Computed values

Crystal	Symmetry	Case	Theory	Remark	Result	measured
SeS	C2, monoclinic	33% unlike-species pairs, C2 ordering	optB86b-vdW	-	calculated band gap 1.04 eV	-
In₂GaAs₃ (indium gallium arsenide)	Imm2, orthorhombic	-	MACE-MPA-0 (machine-learned potential)	-	mean atomic volume 27.7 Å³ per atom	-
cubic BaFeO₃	-	-	PW91	-	total magnetic moment per atom 0.70 μ_B/atom	saturation moment per atom = 0.7 μB (cubic perovskite, powder, in a saturating field, magnetisation)
HfMo₂VO₈ (hafnium molybdenum vanadium oxide)	P4̄m2, tetragonal	-	PET-OMat-S (machine-learned potential)	doubtful: it relaxed to a cell whose proportions differ from the given one's by over 8%	mean atomic volume 13.1 Å³ per atom	-
ZrMoS₄ (zirconium molybdenum sulfide)	-	nanosheet	RPBE	-	density of states within about 0.2 eV of the Fermi energy 0.569 states/eV per atom	-
CaPbZr2O6	Amm2	-	DFT (PBEsol)	-	hole conductivity effective mass (directional harmonic mean) 0.704 m_0; structural energy difference relative to the P4/mmm form -77.08 meV per atom	-
BaMg3Al2Nb2O12	I4mm	-	DFT (PBEsol)	-	mean atomic volume 12.5 Å³ per atom	-
BeLa₂As₂Te	P6̄m2, hexagonal	-	DFT (PBEsol)	-	conduction-band effective mass 0.68 m_0	-
Sr₃Sn₂O₇ (strontium tin oxide)	I4/mmm, tetragonal	-	r2SCAN meta-GGA	-	hole conductivity effective mass (directional harmonic mean) 1.346 m_0	-
NbMoS₃Se	P3m1, trigonal	-	GFN1-xTB (tight binding)	-	calculated band gap 0.00 eV	-
NiH (nickel hydride)	Fm3̄m, cubic	-	DFT (PBE)	doubtful	density of states within about 0.2 eV of the Fermi energy 0.397 states/eV per atom	-
CrI₂ (chromium iodide)	P2₁, monoclinic	(010) in-plane biaxial strain of +4.5%, no out-of-plane cell relaxation	r2SCAN+D3(BJ)	doubtful	hole conductivity effective mass (directional harmonic mean) 2.361 m_0; E_strain 22.08 meV per atom	-